| Formula | Space group | System | Theory | Remark | Result | experiment |
|---|---|---|---|---|---|---|
| Ga12SbAs2P9 | Cm | - | the study of doping limits (r2SCAN+rVV10, against HSE06's band edges) | - | p-type doping limit above the valence-band top -1.23 eV; n-type doping limit below the conduction-band bottom 0.08 eV | - |
| Mo24Se31 | R3 | - | r2SCAN | - | volume 22.7 Å³/atom | - |
| ScVGe | P4/nmm | (001) surface | r2SCAN | - | work function 2.63 eV | - |
| spinel Y2CdSe4 | Fd-3m | - | r2SCAN+rVV10 | - | net magnetic moment 0.00 μB/atom | - |
| CaNdAlO4 | P4/nmm | - | HSE06 | without spin-orbit coupling | least vertical distance from the electrons' band to the next, near its edge, in HSE06, up to 5 eV 1.03 eV | - |
| Sc3NbN4 | P6_3/mmc | - | r2SCAN | - | formation energy -2.03 eV/atom | - |
| Ni3Pt11 | P2/m | - | r2SCAN | - | formation energy -0.07 eV/atom | - |
| SiB2O5 | Pna2_1 | - | r2SCAN | - | bulk modulus 18 GPa | - |
| Zr2Fe3Ni | P1 | (01-1) surface | r2SCAN | - | surface energy 2.27 J/m2 | - |
| Ba2PdGe | P2_1/m | - | r2SCAN | - | density 5.84 g/cm³; energy above competing phases 18 meV/atom; cohesive energy 3.69 eV/atom; states at Fermi level 0.11 per eV per atom | - |
| Hf2ReIr | Fm-3m | - | r2SCAN | - | density 17.67 g/cm³; energy above competing phases -73 meV/atom; cohesive energy 7.65 eV/atom; states at Fermi level 0.14 per eV per atom | - |
| CuNi(CN)4 | Cmcm | - | r2SCAN+rVV10 | - | density 2.60 g/cm³; energy above competing phases 406 meV/atom; cohesive energy 5.52 eV/atom | - |
| Li5AlHF7 | P2_13 | ion: Li, by: vacancy, directions: 3 | a search for hops corrected in HSE06 (with a learned potential, which alone relaxed some or all structures) | - | migration barrier for Li by vacancies in all three directions, by HSE06 0.17 eV | - |
| LuBi2Cu3O3Se3 | Pmmn | - | r2SCAN | - | shear modulus 36 GPa; Young's modulus 96 GPa | - |
| Rb3SbTe4 | I-43m | - | r2SCAN+rVV10 | - | bulk modulus 13 GPa | - |
| Li3AlSb2 | Cmce | H_i center | r2SCAN+rVV10, against HSE06's band edges | - | defect's donor level, below the conduction-band bottom 0.81 eV; defect's acceptor level, above the valence-band top 0.55 eV; defect's deepest level, from the nearer band edge 0.55 eV; formation energy of interstitial H⁺ at the valence-band top 1.21 eV | - |
| ordered AgGaTe0.5S1.5 | C2 | - | r2SCAN | - | formation energy -0.54 eV/atom | - |
| perovskite CdTiO3 | Pnma | (100) surface | r2SCAN | - | ionization energy 6.68 eV | - |
| Fe4Ir3Al | P2_1/m | - | r2SCAN | - | volume 13.2 Å³/atom | - |
| ordered KMo3Se1.5S1.5 | P-3 | - | PBEsol | - | bulk modulus 36 GPa | - |
| KScO2 | R-3m | - | r2SCAN | - | density 3.53 g/cm³; energy above competing phases -108 meV/atom; cohesive energy 5.66 eV/atom | density 3.46 g/cm³ (α-NaFeO2 type, powder) |
| Nb4S9 | R3m | - | r2SCAN+rVV10 | the magnetic order is undecided | net magnetic moment 0.00 μB/atom | - |
| Cr7C5 | C2/m | - | r2SCAN | - | volume 9.2 Å³/atom | - |
| ordered Na0.5Li1.5Mo3Se3S | R3 | - | HSE06 | - | theoretical least direct gap 2.14 eV | - |
| KLiGe2O5 | P2_1/c | - | HSE06 | - | theoretical least direct gap 5.13 eV; theoretical band gap with spin-orbit coupling 5.13 eV; density 3.43 g/cm³; energy above competing phases 11 meV/atom | - |
| TiIr5Ga2 | I4/mmm | - | r2SCAN | - | theoretical band gap 0.00 eV | - |
| Cu4Al4Si7Se10S8 | P1 | - | r2SCAN | - | formation energy -0.68 eV/atom | - |
| pyrochlore Y2Ti2O7 | - | - | r2SCAN+U | - | volume 11.7 Å³/atom | volume 11.70 Å³/atom (293 K, diffraction) |
| AgC4N3 | Ima2 | - | HSE06 | - | theoretical band gap 4.70 eV | - |
| AcTe3 | P2_1/m | (001) surface | r2SCAN+rVV10 | - | surface energy 0.24 J/m2 | - |
| In3Ga3Al2As8 | I-43m | - | r2SCAN+rVV10 | - | density 5.11 g/cm³; energy above competing phases 15 meV/atom; cohesive energy 3.50 eV/atom | - |
| Ho3BiS6 | Ia-3 | - | r2SCAN | - | density 5.77 g/cm³; energy above competing phases 14 meV/atom | - |